SevenNet-0 (machine-learned potential) predicts that Sr2PbZrO6 [Fm-3m, #225] (at p = 7.5 GPa) has a volume per atom of 14.5 A^3/atom. DFT (PBE) gives SnO2 [P3121] a volume per atom of 18.3 A^3/atom. In experiments on SnO2 (P42/mnm), the volume is 11.91 Å³/atom (diffraction). DFT (PBEsol) gives Cd2STe [P3m1, #156] (+1% (0001) biaxial strain) a volume per atom of 29.5 A^3/atom. r2SCAN meta-GGA predicts that rock-salt barium selenide has a volume per atom of 37.0 A^3/atom. Measurements on BaSe (Fm-3m) find a volume of 35.94 Å³/atom (diffraction). PET-OMAD-S+D3(BJ) (machine-learned potential) gives AlB5N3P3 [Cm, #8] (-1.6% (001) biaxial strain) a volume per atom of 11.4 A^3/atom. DFT (PBEsol) gives CaCu5-type SrCu5 [P6/mmm] a volume per atom of 15.4 A^3/atom. When SrCu5 (P6/mmm) is measured, the volume is 16.21 Å³/atom (diffraction). GFN1-xTB (tight binding) predicts that boron nitride [Fmm2, #42] (uniaxial strain ∥ [100]: -1.2%) has a volume per atom of 9.2 A^3/atom. In experiments on unstrained BN (F-43m), the volume is 5.91 Å³/atom (diffraction). PET-OMat-S (machine-learned potential) predicts that Ru3Rh [R-3m] has a volume per atom of 13.9 A^3/atom. MACE-MPA-0 (machine-learned potential) predicts that In2GeSiO7 [Cm, #8] (-1.5% (100) biaxial strain) has a volume per atom of 12.7 A^3/atom. r2SCAN meta-GGA predicts that Cd3ZnSe2Te2 [Cm, #8] has a volume per atom of 30.2 A^3/atom. AM05 predicts that Ag2In2Sb [Cm, #8] has a volume per atom of 21.9 A^3/atom. PET-OMAD-S (machine-learned potential) gives B2 YRh [Pm-3m] a volume per atom of 19.3 A^3/atom. In the lab, it shows a volume of 19.77 Å³/atom (diffraction). rigid-ion Morse (force field) gives MgZnO2 [P-4m2] (+0.5% biaxial strain in the (001) plane) a volume per atom of 11.9 A^3/atom. DFT (PBEsol) predicts that ZrTi2N3 [I4/mmm] (+1% biaxial strain in the (001) plane) has a volume per atom of 10.4 A^3/atom. PET-OMat-S (machine-learned potential) gives Li2FeO3 [Cmc21] a volume per atom of 11.1 A^3/atom. PW91 predicts that B2 nickel monoaluminide [Pm-3m, #221] has a volume per atom of 12.1 A^3/atom. Experimentally, it has a volume of 11.96 Å³/atom (diffraction). GFN1-xTB (tight binding) predicts that Bi3Te2Se [P3m1] has a volume per atom of 29.5 A^3/atom. DFT (PBEsol) predicts that Ga3P2As [P3m1, #156] (uniaxial strain ∥ [0001]: +0.75%) has a volume per atom of 21.5 A^3/atom. PET-OMAD-S (machine-learned potential) gives delta′-NbN [P63/mmc] (-2% biaxial strain in the (11-20) plane) a volume per atom of 10.2 A^3/atom. As measured, unstrained NbN (P63/mmc) has a volume of 10.55 Å³/atom (diffraction). DFT (PBEsol) gives MoFeCuZn [P4mm] a volume per atom of 12.9 A^3/atom. DFT (PBEsol) gives K2CdF2Cl2 [I4/mmm, #139] a volume per atom of 25.5 A^3/atom. DFT (PBE) predicts that La2Mn7As4 [Pmn2_1, #31] has a volume per atom of 16.7 A^3/atom. DFT (PBE) predicts that TaWC2 [Pmm2, #25] has a volume per atom of 11.1 A^3/atom. DFT (PBE) predicts that WMoN2 [P3m1, #156] has a volume per atom of 11.9 A^3/atom. PET-OMat-S+D3(BJ) (machine-learned potential) predicts that AlBN2 [P-4m2] (-3.6% biaxial strain in the (001) plane) has a volume per atom of 7.6 A^3/atom. MACE-MPA-0 (machine-learned potential) gives Sr2HfRuO6 [I4/m, #87] a volume per atom of 13.3 A^3/atom. DFT (PBE) predicts that AgCuBr2 [P3m1, #156] has a volume per atom of 27.0 A^3/atom. PET-MAD-S 1.6 (machine-learned potential) predicts that In4NPAs2 [P-42m, #111] (at p = 1 GPa) has a volume per atom of 23.7 A^3/atom. r2SCAN meta-GGA gives GeSi5 [Cm, #8] (+2.4% (001) biaxial strain) a volume per atom of 22.8 A^3/atom. PBE+D3(BJ) gives MoSSe [P-3m1, #164] (-1.5% (0001) biaxial strain) a volume per atom of 18.0 A^3/atom. EAM (force field) predicts that Ti2Mo3Ni [P3m1, #156] has a volume per atom of 16.5 A^3/atom. PET-OMat-S (machine-learned potential) gives PtCoSi [F-43m] a volume per atom of 14.0 A^3/atom.